First-principles data

Compound, Symmetry, Case, Functional, Remark, Computed smallest direct gap [eV], measured
SnGeO₄, P4̄2₁m, "[001], [110] shear strain component = +3%", PBE+D3(BJ), -, 0.771, -
Cd2SeTe, P3m1, "+3% biaxial strain in the (0001) plane, other dimensions held", mBJ, -, 1.345, -
FeO₄, C2/c, in the RuO₄ lattice, DFT-HSE06, -, 1.881, -
33R-SiC, -, uniaxial [11̄00] strain of +0.5%, DFT-PBE, -, 3.093, "unstrained SiC (cubic, F-43m): smallest direct gap = 6.0 eV (300 K)"
B2Te5, I4/m, -, DFT-PBE, -, 1.331, -
Mg₆SeTe₅, P3m1, "[11̄00], [0001] shear strain component = +5.4%", optB88-vdW, -, 2.066, -
BiTeI, -, "nanosheet, biaxial in-plane strain ε = -1%", HSE03, -, 2.395, -
SrLa₂HfO₆, P2₁/c, "[001], [010] shear strain component = +1.2%", WC, -, 4.553, -
FeSb₂S₄, Pnma, at 6 GPa, B3LYP, "doubtful: the step to a band edge, which was taken from another method's bands, may not hold here", 1.913, -
TlAu3S2, C2/m, -, HSE06@PBE, -, 1.494, -
K₄ZnAsP, R3m, -, MS2, -, 1.240, -
Hg₃Zn₃SeTe₅, P3m1, +1% equibiaxial strain in (0001), DFT-HSE06, -, 0.551, -
S, P3₁21, -, DFT-HSE06, -, 3.277, -
GeSiO4, Cmmm, -, DFT-r2SCAN, -, 3.860, -
InAl₅As₆, P3m1, -, AM05, -, 1.137, -
Si₂N₂O, Cmc2₁, at 10 GPa, DFT-HSE06, -, 7.399, -
Ge₅SiN₈, I4̄, -4.5% equibiaxial strain in (100), DFT-PBEsol, -, 2.377, -
AlB₂N₃, C2/m, at 1 GPa, rev-vdW-DF2, -, 2.974, -
Ge7Si, Cm, -, HSEsol, "doubtful: the step to a band edge, which was taken from another method's bands, may not hold here", 0.841, -
CdZnAsI, R3m, -, DFT-r2SCAN, -, 0.154, -
GaAlAsSb, R3m, -2% equibiaxial strain in (0001), HSE06@PBE, "doubtful: the step to a band edge, which was taken from another method's bands, may not hold here", 0.925, -
SrTiO₃, P4mm, -, DFT-HSE06, -, 3.771, "SrTiO3 (perovskite, Pm-3m): smallest direct gap = 3.75 eV (ellipsometry)"
SnGe₄SeTe₄, Cm, -3% equibiaxial strain in (100), r2SCAN+rVV10, -, 0.617, -
CsAgO, I4/mmm, -, TPSS, -, 1.622, -